ilmenite-type manganese metastannate (space group R-3), -2.25% biaxial strain in the (0001) plane, other dimensions held / PBE (remark: doubtful: the gap is so narrow that the bands may be crossed or inverted) / calculated smallest valence-to-conduction band gap at the same k-point 0.139 eV
Cd3SeTe2 (space group P3m1) / PBE / calculated smallest valence-to-conduction band gap at the same k-point 0.399 eV
yttrium aluminum gallium nitride (YAl3Ga2N6) (space group P3m1), -1.2% biaxial strain in the (0001) plane / PBE / calculated smallest valence-to-conduction band gap at the same k-point 1.034 eV
Ag2MgC2O6 (space group R-3) / PW91 / calculated smallest valence-to-conduction band gap at the same k-point 1.687 eV
RbAlSiO4 (space group P63), on the lattice of KAlSiO4 / HSE06@PBE / calculated smallest valence-to-conduction band gap at the same k-point 6.503 eV
LaSi2NbO8 (space group I-4m2), +0.75% biaxial strain in the (001) plane / PBE / calculated smallest valence-to-conduction band gap at the same k-point 2.296 eV
cubic zinc(II) selenide / GW (G0W0 from LDA) / calculated smallest valence-to-conduction band gap at the same k-point 1.826 eV; vs experiment: band gap = 2.7 eV (bulk)
GeHf5N8 (space group F-43m) / HSE06@PBE / calculated smallest valence-to-conduction band gap at the same k-point 1.872 eV
ordered GaTe0.5Se0.5 (space group P-6m2), -3% uniaxial strain along [1-100], other dimensions held / HSE06@PBE / calculated smallest valence-to-conduction band gap at the same k-point 0.978 eV; vs experiment: GaTe0.5Se0.5 (alloy, monoclinic, C2/m): band gap = 1.8 eV (nanostructure, photoluminescence)
WSnO4 (space group Pnna), -1.2% biaxial strain in the (010) plane / HSE06@PBE / calculated smallest valence-to-conduction band gap at the same k-point 1.976 eV; vs experiment: unstrained WSnO4 (β, cubic, P213): band gap = 2.6 eV
indium gallium oxide (InGaO3) (space group I4/mcm), at 2.5 GPa / PBE+D3(BJ) / calculated smallest valence-to-conduction band gap at the same k-point 0.561 eV; vs experiment: InGaO3 (β-Ga2O3 type, C2/m) at ambient pressure: band gap = 3.3 eV (approximate)
WZ aluminium arsenide, on the lattice of GaAs / PBE0@PBE / calculated smallest valence-to-conduction band gap at the same k-point 3.201 eV; vs experiment: unstrained AlAs (F-43m): smallest direct gap = 3.02 eV (300 K)
TaSbO5 (space group I4mm) / PBE / calculated smallest valence-to-conduction band gap at the same k-point 2.016 eV
strontium selenate (SrSeO4) (space group F-43m) / HSE06@PBE / calculated smallest valence-to-conduction band gap at the same k-point 4.755 eV
lead hafnium zirconium oxide (Pb2HfZrO6) (space group P4/mmm) / HSE06@PBE / calculated smallest valence-to-conduction band gap at the same k-point 3.512 eV
KLiTaNbS6 (space group R3) / PBEsol / calculated smallest valence-to-conduction band gap at the same k-point 0.690 eV
SrCeO3 (space group P3m1), -1.5% biaxial strain in the (0001) plane / HSE06 / calculated smallest valence-to-conduction band gap at the same k-point 3.638 eV
PbSi2C3 (space group Imm2), +0.8% uniaxial strain along [010] / PBE0@PBE / calculated smallest valence-to-conduction band gap at the same k-point 2.093 eV
ordered RbCl0.8I0.2 (space group P4/mmm) / PBE+D2 / calculated smallest valence-to-conduction band gap at the same k-point 3.881 eV
gold scandium chloride (AuScCl4) (space group C2/m), at 1.5 GPa / PBEsol / calculated smallest valence-to-conduction band gap at the same k-point 0.983 eV
magnesium metagermanate (MgGeO3) (space group R32), at 4 GPa / PBE / calculated smallest valence-to-conduction band gap at the same k-point 3.018 eV; vs experiment: MgGeO3 (Pbca) at ambient pressure: optical gap = 5.68 eV (polycrystal, 295 K, diffuse reflectance)
Be3CdO4 (space group I-42m), on the lattice of Be3ZnO4 / revPBE / calculated smallest valence-to-conduction band gap at the same k-point 3.416 eV
calcium orthoplumbate (Ca2PbO4) (space group Pbam) / PBE+D3(BJ) / calculated smallest valence-to-conduction band gap at the same k-point 1.824 eV
Ge2Bi2S5, sheet / WC / calculated smallest valence-to-conduction band gap at the same k-point 0.815 eV